Computed values

crystal  space group  observed  theory  volume [Å³/atom]
alpha-Mg2V2O7  P21/c  volume 11.74 Å³/atom (diffraction)  r2SCAN  11.7
BiNiO3  R3  -  r2SCAN+U  12.3
CdCsLuTe3  Cmcm  volume 36.40 Å³/atom (293 K, diffraction)  r2SCAN+rVV10  36.1
Li3MnN3Sr  R-3  volume 11.82 Å³/atom (diffraction)  r2SCAN  11.6